{"formula": "HfO4Si", "sg": "I41/amd, tetragonal", "case": "(110) face, 7.0 Å film", "xc": "PW91", "calculated band-gap energy [eV]": 4.3, "experiment": "bulk HfO4Si (amorphous): band gap = 6.0 eV"}
{"formula": "rock-salt SnSe", "sg": "Fm-3m", "xc": "HSE03", "remark": "doubtful: the gap is so narrow that the bands may be crossed or inverted", "calculated band-gap energy [eV]": 0.0, "experiment": "SnSe (layered orthorhombic, Pnma): band gap = 0.86 eV (298 K)"}
{"formula": "LiO2Sb", "sg": "P4mm, tetragonal", "case": "2D sheet, 1 layer", "xc": "PBE0@PBE", "calculated band-gap energy [eV]": 3.9}
{"formula": "GaIn2N6Sc3", "sg": "P3m1, trigonal", "xc": "PBEsol0", "calculated band-gap energy [eV]": 2.5}
{"formula": "GaIn3P4", "sg": "Cm, monoclinic", "case": "(010) face, 4.1 Å film", "xc": "HSE06@PBE", "calculated band-gap energy [eV]": 2.7, "experiment": "In0.75Ga0.25P (P63mc): band gap = 1.6 eV (nanostructure, 10 K, photoluminescence assigned to band-to-band emission)"}
{"formula": "chalcopyrite CuGaS2", "sg": "I-42d", "xc": "DFT-r2SCAN", "calculated band-gap energy [eV]": 1.3, "experiment": "band gap = 2.4 eV"}
{"formula": "AlSb", "case": "(110) face, 19.5 Å film", "xc": "DFT (LDA)", "calculated band-gap energy [eV]": 0.6, "experiment": "bulk AlSb (zincblende, F-43m): band gap = 1.6 eV (0 K)"}
{"formula": "1T-PtSe2", "xc": "LDA (VWN)", "calculated band-gap energy [eV]": 0.0, "experiment": "PtSe2 (1T, P-3m1): band gap = 0.62 eV (film, bilayer, scanning tunneling spectroscopy)"}
{"formula": "HgSeTeZn", "sg": "P3m1, trigonal", "case": "(11-20) face, 4.3 Å film", "xc": "DFT (LDA)", "calculated band-gap energy [eV]": 2.5}
{"formula": "SeTeZr", "sg": "P3m1, trigonal", "case": "2D sheet, 3 layers", "xc": "PBE+D3(BJ)", "calculated band-gap energy [eV]": 0.0}
{"formula": "SnGeSTe", "sg": "R3m", "case": "(11-20) surface, 8.3 Å film", "xc": "DFT-HSE06", "calculated band-gap energy [eV]": 1.1}
{"formula": "O8Si2SnTi", "sg": "P3m1, trigonal", "xc": "WC", "calculated band-gap energy [eV]": 3.5}
{"formula": "Cd2HgSeTe2", "sg": "P3m1, trigonal", "case": "(11-20) face, 6.8 Å film", "xc": "DFT-r2SCAN", "calculated band-gap energy [eV]": 1.4}
{"formula": "Ti2VC3", "sg": "Immm", "case": "(001) surface, 9.0 Å film", "xc": "DFT-r2SCAN", "calculated band-gap energy [eV]": 0.0}
{"formula": "HfO4Ta", "sg": "R-3m, rhombohedral", "case": "(11-20) face, 3.5 Å film", "xc": "DFT-PBE", "calculated band-gap energy [eV]": 0.0}
{"formula": "Li9N2P", "sg": "R-3m, rhombohedral", "xc": "HSE06@PBE", "calculated band-gap energy [eV]": 1.9}